{"formula": "Ba2LuBiO6", "sg": "No. 12", "xc": "DFT (PBE)", "volume per atom [Å3/atom]": 16}
{"formula": "NaLuSi2O6", "sg": "No. 15", "xc": "DD-r2SCANH with spin-orbit coupling", "difference between the lowest direct and fundamental band gaps (E_dir − Eg) in DD-r2SCANH [eV]": 0.00}
{"formula": "Y2RuRhGa2", "sg": "No. 31", "xc": "DFT (PBE)", "K0 [GPa]": 107}
{"formula": "Gd2NiIr3Si4", "sg": "P-4m2", "xc": "r2SCAN meta-GGA", "net magnetization [Bohr magnetons per atom]": 0.0}
{"formula": "V5O6", "sg": "C2/m", "xc": "r2SCAN+U", "calculated minimum direct band gap [eV]": 0.83}
{"formula": "Ni2In-type Rb2S", "sg": "P63/mmc", "lab value": "Rb2S (Fm-3m): cohesive energy = 191.1 kcal/mol (experimental atomization energy per formula unit); Rb2S (fluorite, Fm-3m): density = 2.99 g/cm³ (X-ray)", "xc": "r2SCAN meta-GGA", "mass density [g/cc]": 3.44, "energy relative to competing phases [meV/atom]": 56, "cohesive energy of the solid [eV per atom]": 2.64}
{"formula": "CaMgCo2Ni2", "sg": "Imm2", "xc": "r2SCAN meta-GGA", "net magnetization [Bohr magnetons per atom]": 0.7}
{"formula": "Ta2Ni", "sg": "No. 70", "xc": "DFT (PBE)", "E_form [eV per atom]": -0.2}
{"formula": "Ta2NbB6", "sg": "No. 191", "xc": "DFT (PBE)", "net magnetization [Bohr magnetons per atom]": 0.0}
{"formula": "Cu2O", "sg": "No. 227", "lab value": "Cu2O (Pn-3m): volume = 12.97 Å³/atom (diffraction)", "xc": "r2SCAN meta-GGA", "volume per atom [Å3/atom]": 24}
{"formula": "Li2TiO3", "sg": "No. 12", "lab value": "Li2TiO3 (C2/c): density = 3.43 g/cm³", "xc": "DFT (PBE)", "mass density [g/cc]": 3.36, "energy relative to competing phases [meV/atom]": -45, "cohesive energy of the solid [eV per atom]": 5.62}
{"formula": "ThPt5Sn", "sg": "No. 148", "xc": "DFT (PBEsol)", "mass density [g/cc]": 17.26, "density of states at the Fermi level [per eV per atom]": 0.44}
{"formula": "Ni2Be2As", "sg": "No. 164", "xc": "DFT (PBE)", "mass density [g/cc]": 5.95, "energy relative to competing phases [meV/atom]": 289, "cohesive energy of the solid [eV per atom]": 4.09, "density of states at the Fermi level [per eV per atom]": 0.31}
{"formula": "NaCd4Sb3", "sg": "R-3m", "xc": "r2SCAN meta-GGA", "K0 [GPa]": 32}
{"formula": "V2MoB6", "sg": "C2/m", "xc": "DFT (PBE)", "E_form [eV per atom]": -0.6}
{"formula": "elpasolite Cs2NaYF6", "sg": "Fm-3m", "xc": "r2SCAN+rVV10", "E_form [eV per atom]": -3.6}
{"formula": "RhSBr", "sg": "No. 59", "xc": "HSE06 hybrid DFT", "calculated minimum direct band gap [eV]": 0.77}
{"formula": "NaLi4F5", "sg": "No. 87", "xc": "the Bethe-Salpeter equation (on r2SCAN's bands)", "Eb^BSE (lowest singlet exciton) [eV]": 2.174, "energy offset ΔE of the lowest optically bright exciton from the lowest singlet state [meV]": 0.000, "total oscillator strength of the lowest bright exciton [per nm³]": 6.91, "oscillator strength of the first bright exciton along its strongest polarization direction [per nm³]": 20.7, "singlet–triplet exchange splitting of the lowest exciton [meV]": 322.7}
{"formula": "RhO2", "sg": "No. 136", "xc": "r2SCAN meta-GGA", "remark": "the magnetic order is undecided", "net magnetization [Bohr magnetons per atom]": 0.2}
{"formula": "RbCa(O2)3", "sg": "No. 200", "xc": "r2SCAN meta-GGA", "remark": "the magnetic order is undecided", "site magnetic moment (max.) [μB]": 0.31, "saturation magnetization [T]": 0.00, "energetic preference for ferromagnetism over the lowest-lying alternative ordering [meV per magnetic atom]": -6}
{"formula": "Ni2FeOF5", "sg": "Pmn21", "xc": "r2SCAN+U", "volume per atom [Å3/atom]": 11}
{"formula": "VMoNF5", "sg": "No. 103", "xc": "r2SCAN+rVV10", "mass density [g/cc]": 3.69, "energy relative to competing phases [meV/atom]": 101, "cohesive energy of the solid [eV per atom]": 5.01}
{"formula": "ScPtGe", "sg": "Pnma", "xc": "PBEsol, fully quasi-harmonic", "mean linear thermal expansion coefficient at room temperature (full QHA, PBEsol) [ppm/K]": 9.9}
{"formula": "KHP2O6", "sg": "No. 5", "xc": "r2SCAN meta-GGA", "mass density [g/cc]": 2.38, "energy relative to competing phases [meV/atom]": -25, "cohesive energy of the solid [eV per atom]": 4.87}
{"formula": "RbAgSe", "sg": "No. 63", "xc": "HSE06 hybrid DFT", "calculated Eg [eV]": 2.6}
{"formula": "Eu2AgAuSb2", "sg": "No. 187", "xc": "r2SCAN meta-GGA", "E_form [eV per atom]": -0.9}
{"formula": "Sc3IrC4", "sg": "No. 71", "xc": "DFT (PBE)", "modulus of elasticity in shear [GPa]": 116.3, "modulus of elasticity in tension [GPa]": 290}
{"formula": "HgFeF5", "sg": "No. 71", "xc": "r2SCAN+U", "site magnetic moment (max.) [μB]": 4.06, "saturation magnetization [T]": 0.00, "energetic preference for ferromagnetism over the lowest-lying alternative ordering [meV per magnetic atom]": -62}
{"formula": "Cs2BaCl4", "sg": "No. 122", "xc": "DFT (PBE)", "net magnetization [Bohr magnetons per atom]": 0.0}
{"formula": "KGaSn2S6", "sg": "No. 1", "xc": "r2SCAN meta-GGA", "calculated Eg [eV]": 2.4}
{"formula": "KIF6", "sg": "No. 63", "xc": "DFT (PBE)", "net magnetization [Bohr magnetons per atom]": 0.0}
{"formula": "C8N4S8", "sg": "No. 2", "xc": "r2SCAN+D4", "E_form [eV per atom]": 0.3}